First-principles data

[DFT-PBEsol] Na4BrCl3 (Pm-3m): computed lowest direct bandgap = 4.750 eV
[DFT-HSE06] cubic AgNbO3: computed lowest direct bandgap = 2.878 eV; vs lab value: AgNbO3 (Pbcm): band gap 2.8 eV (polycrystal, UV-vis absorption)
[RPBE+D3] stannite Cu2HgGeS4 (I-42m) (remark: doubtful: the gap is so narrow that the bands may be crossed or inverted): computed lowest direct bandgap = 0.121 eV; vs lab value: Cu2HgGeS4 (high-temperature orthorhombic, Pmn21): band gap 1.6 eV
[B3LYP] monoclinic Pb4S3Se (Pm, monoclinic): computed lowest direct bandgap = 1.365 eV
[DFT-HSE06] monoclinic Ag3NbO4 (C2/c, monoclinic): computed lowest direct bandgap = 2.689 eV
[HSE06@PBE] tetragonal LaBiAl2O6 (I-42m, tetragonal), biaxially strained by +1.5% in the (001) plane: computed lowest direct bandgap = 3.979 eV
[DFT-r2SCAN] tetragonal B2NAs (P-4m2, tetragonal), biaxially strained by +0.5% in the (110) plane (remark: doubtful: the gap is so narrow that the bands may be crossed or inverted): computed lowest direct bandgap = 0.136 eV
[DFT-HSE06] Ti2CO2 (I-4m2), at 9 GPa: computed lowest direct bandgap = 1.567 eV
[DFT-HSE06] rhombohedral GaAlPSb (R3m, rhombohedral): computed lowest direct bandgap = 1.093 eV
[PBE+D3] monoclinic Au2PbS3 (Cc, monoclinic), ε_[010] = +0.5%, uniaxial: computed lowest direct bandgap = 0.366 eV
[WC] SnSSe, sheet: computed lowest direct bandgap = 1.101 eV
[HSE06@PBE] GaAlN2 (P3m1), -1% biaxial strain in the (0001) plane: computed lowest direct bandgap = 4.281 eV
[GW (G0W0 from PBEsol)] tetragonal Hf2TiSiO8 (I-4m2, tetragonal): computed lowest direct bandgap = 6.198 eV
[DFT-HSE06] beta-Y2Si2O7: computed lowest direct bandgap = 6.660 eV
[DFT-PBE] HfZrSe2Te2, sheet, biaxial in-plane strain ε = +2.4% (remark: doubtful: the gap is so narrow that the bands may be crossed or inverted): computed lowest direct bandgap = 0.118 eV
[GW (G0W0 from PBE)] ilmenite-type ZnGeO3: computed lowest direct bandgap = 4.532 eV
[DFT-PBEsol] rhombohedral MgCdSn2O6 (R3, rhombohedral), biaxially strained by +1.5% in the (10-10) plane: computed lowest direct bandgap = 1.702 eV
[DFT-HSE06] orthorhombic CuGaAsCl (I212121, orthorhombic) (remark: doubtful: the step to a band edge, which was taken from another method's bands, may not hold here): computed lowest direct bandgap = 1.377 eV
[PBE0@PBE] trigonal InY2AlN4 (P3m1, trigonal): computed lowest direct bandgap = 2.722 eV
[HSE06@PBE] MgTaNbO6 (P42nm), +0.75% biaxial strain in the (001) plane: computed lowest direct bandgap = 4.407 eV
[DFT (LDA)] orthorhombic W2TeO9 (Cmmm, orthorhombic), shear strain of +3% between the [100] and [001] directions: computed lowest direct bandgap = 1.271 eV
[DFT-PBEsol] orthorhombic Ga2Al2SbAs3 (Fmm2, orthorhombic), shear strain of +1.8% between the [001] and [010] directions: computed lowest direct bandgap = 0.650 eV
[HSE06@PBE] SnPbCd2Zn4Te8 (Pm): computed lowest direct bandgap = 1.768 eV
[GW (G0W0 from PBE)] tetragonal PbTiO3 (P4mm, tetragonal), ε_[001] = +0.8%, uniaxial: computed lowest direct bandgap = 4.381 eV
[DFT-HSE06] RbLiTa2O6 (R32): computed lowest direct bandgap = 3.682 eV
[DFT-HSE06] trigonal In4Se3S (P3m1, trigonal), biaxially strained by -1% in the (0001) plane: computed lowest direct bandgap = 1.371 eV
[HSE06@PBE] MgZnO2 (P3m1), -1% biaxial strain in the (0001) plane: computed lowest direct bandgap = 3.299 eV; vs lab value: MgZnO2 (alloy, P63mc): band gap 4.5 eV (film)
[optB88-vdW] CdZnCl4 (C2/m), +2.4% biaxial strain in the (100) plane, other dimensions held: computed lowest direct bandgap = 3.628 eV
[HSE06@PBE] monoclinic SnGe3Se2Te2 (Pm, monoclinic): computed lowest direct bandgap = 0.998 eV
[HSE06+SOC] tetragonal PbO (P4/nmm, tetragonal): computed lowest direct bandgap = 3.029 eV; vs lab value: smallest direct gap 2.84 eV (300 K, optical absorption)
[HSE06@PBE] orthorhombic YB3O6 (Ibam, orthorhombic), biaxially strained by -2.4% in the (100) plane: computed lowest direct bandgap = 7.449 eV
[DFT-HSE06] MoSeTe, sheet: computed lowest direct bandgap = 1.910 eV